formula	symmetry	system	observed	method	remark	result
MgIn8	-	(001)-oriented film, about 10 Å thick, with gallium in place of the outermost indium	-	DFT-PBEsol	doubtful	density of states within about 0.2 eV of the Fermi level 0.290 states/eV per atom
Ir2ZnAl	P4/mmm	-	-	OFR2	-	volume 13 Å³ per atom
Pd12AuIn3	P4/mmm	-	-	DFT-PBEsol	-	density of states within about 0.4 eV of the Fermi level 0.808 states/eV per atom
Hf4CoAg	P4/mmm	-	-	PBEsol+DMFT	-	largest lasting moment of a d shell in the paramagnet 0.533 μB; largest instantaneous moment of a d shell 1.508 μB
Au4Al	I4/m	neutral Al vacancy (V(Al)), periodic cell with 25 atoms	-	DFT-PBEsol	-	mean outward shift of the defect site's first shell of neighbours -0.100 Å; largest shift of a host atom 0.102 Å
MgHfTiO5	Cmc21	-	-	DFT-r2SCAN	-	onset of strong absorption (10 per μm) 4.165 eV; reflectance at 589 nm 12.93 %; refractive index at 589 nm 2.123; extinction coefficient at 589 nm 0.000; refractive index at 193 nm 2.550
GaB4As5	Imm2	-	-	DFT-PBEsol	-	formation energy 0.0 eV per atom
AgCu3	P4/mmm	(110) face, thickness t = 5.7 Å	-	DFT-PBEsol	-	surface energy 1.5 J/m²
Ni4AgAl5	P4/mmm	(101) surface, 11.3 Å film	-	DFT (LDA)	-	work function 4.4 eV
YCr4Cu3O12	Im-3	neutral Y-on-Cu antisite, 40-atom cell	-	DFT-r2SCAN	doubtful	density of states within about 0.4 eV of the Fermi level 0.298 states/eV per atom; spin polarisation near the Fermi level 87.34 %; net spin moment of the cell 14 μB; largest spin moment on one atom 2.021 μB
Ir2PdSi2	P4/mbm	-	-	r2SCAN+SOC	-	density of states within about 0.2 eV of the Fermi level 0.327 states/eV per atom
cubic ReO3	-	-	-	DFT-PBEsol	-	density of states within about 0.4 eV of the Fermi level 0.233 states/eV per atom
FrPbF3	R3c	neutral F vacancy (V(F)), periodic cell with 30 atoms	-	TASK	-	net spin moment of the cell 1.005 μB; largest spin moment on one atom 0.277 μB
SrTaNO2	I4cm	neutral O vacancy (V(O)), 40-atom cell, chemical potentials of the pure elements	-	DFT-PBEsol	-	formation energy 6.2 eV
CaLa2P	R-3m	(11-20) face, thickness t = 8.0 Å	-	DFT-HSE06	-	density of states within about 0.2 eV of the Fermi level 0.856 states/eV per atom
BaPdCu5P2	P4/mmm	neutral antisite P on the Pd sublattice (P(Pd)), 36-atom cell, chemical potentials of the pure elements	-	PET-OMat-S (machine-learned potential)	-	formation energy -0.1 eV
CdZn5S5Se	Cm	As substituting for S (site 1 of 5), 1 in 15	-	PBEsol+U	doubtful: the moment doesn't fit the electron count, so bands are partly filled on this k-mesh	calculated widest gap near the Fermi level 0.915 eV; calculated gap between filled and empty levels 0.000 eV
Rh3Cu4	I4/mmm	(110) face, thickness t = 5.7 Å	-	DFT-r2SCAN	-	mean distance to the nearest neighbour 2.491 Å; distance between the film's outermost nuclei 3.763 Å; shortest distance between two atoms 2.427 Å
Au12Ag3Zn	P4/mmm	neutral Ag vacancy (site 1 of 2), 32-atom cell, from the pure elements	-	BEEF-vdW	doubtful: it includes the strain energy of another functional's geometry	formation energy 0.3 eV
HfSTe	P21/m	Br substituting for S, 1 in 8	-	vdW-DF3-opt1	-	calculated gap between filled and empty levels 0.000 eV
Ti3Bi	I4/mcm	-	Ti3Bi (phase not stated): band gap = 0 eV (a metal, no gap)	DFT-HSE06	-	calculated band gap 0.0 eV
ScTa4Fe5	P4/mmm	(110) face, thickness t = 4.3 Å	-	PBEsol+DMFT	-	largest lasting moment of a d shell in the paramagnet 0.428 μB; largest instantaneous moment of a d shell 1.789 μB; mass enhancement of the quasiparticles 1.314
In2PAs	Pmm2	neutral antisite In on the P sublattice (In(P)) (site 2 of 3), 32-atom cell, chemical potentials of the pure elements	-	DFT-PBEsol	doubtful	formation energy 2.2 eV
HfTi5In6	Immm	(001) face, thickness t = 19.0 Å	-	HSE12	-	work function 4.2 eV
Ti2Ag3	P4/nmm	(110) face, thickness t = 7.1 Å	-	DFT-PBEsol	-	surface energy 1.6 J/m²
Sr2CaAu	Pnma	(110) surface, 9.4 Å film	-	DFT-PBEsol	-	surface energy 0.5 J/m²
ilmenite-type ZnSiO3	R-3	-	ZnSiO3 (C2/c): volume = 11.05 Å³/atom (diffraction)	PET-MAD-S 1.6 (machine-learned potential)	-	volume 9 Å³ per atom
VS	P-6m2	neutral vanadium vacancy (Vac(V)), periodic cell with 36 atoms	-	DFT-r2SCAN	-	density of states within about 0.4 eV of the Fermi level 0.657 states/eV per atom
Y3Ir	Pnma	(100) face, thickness t = 10.7 Å	-	DFT-PBEsol	-	density of states within about 0.2 eV of the Fermi level 1.375 states/eV per atom
In2V2O7	C2/m	(110) face, thickness t = 10.3 Å	-	DFT-r2SCAN	-	net magnetic moment 0.0 μB per atom
VGaF6	P-1	-	-	WC	-	largest spin moment on one atom 1.817 μB
Ni3Cu2Ga	C2/m	-	-	DFT-PBEsol	-	density of states within about 0.4 eV of the Fermi level 0.516 states/eV per atom